DFT results

formula, symmetry, case, measured, theory, remark, result
rhombohedral K2CdSnCl6, "R3, rhombohedral", constrained to the K2CdSnBr6 lattice, -, DD-RSH-CAM, -, calculated lowest direct bandgap 4.878 eV
monoclinic C7H5N (benzonitrile), "Pc, monoclinic", -, -, GW (G0W0 from HSE06), -, calculated lowest direct bandgap 6.468 eV
hexagonal Sb3Te4, "P63/m, hexagonal", -, -, HSEsol, -, calculated band gap 0.00 eV
hexagonal ZrScC4, "P6/mmm, hexagonal", constrained to the ZrScB4 lattice, -, PBEsol, -, density of states N(E) averaged over approximately E_F ± 0.2 eV 0.370 states/eV per atom
rhombohedral BaVH6, "R-3, rhombohedral", -, -, GAM, doubtful, average volume per atom 13.2 Å^3/atom
cubic TiMn4Al, "F-43m, cubic", -, -, rSCAN, -, average volume per atom 12.0 Å^3/atom
tetragonal Mg5Y, "P4/mmm, tetragonal", -, -, r2SCAN, -, average volume per atom 24.0 Å^3/atom
monoclinic Mg2MnWO6, "P21/c, monoclinic", FM, -, N12-SX, -, largest atomic spin magnetic moment 4.434 Bohr magnetons
trigonal InSeBr (indium selenide bromide), "P3m1, trigonal", -, -, PET-OMat-S+D3(BJ) (machine-learned potential), -, average volume per atom 28.0 Å^3/atom
triclinic WSBr4 (tungsten thiotetrabromide), "P-1, triclinic", -, WSBr4 (P21/c): volume 29.21 Å³/atom (diffraction), r2SCAN+D3(BJ), -, average volume per atom 29.4 Å^3/atom
cubic NbCoCu4, "F-43m, cubic", +1.5% equibiaxial strain in (001), -, PBEsol, -, average volume per atom 12.3 Å^3/atom
monoclinic CdSr2O3, "C2/c, monoclinic", -, -, r2SCAN, -, average volume per atom 15.7 Å^3/atom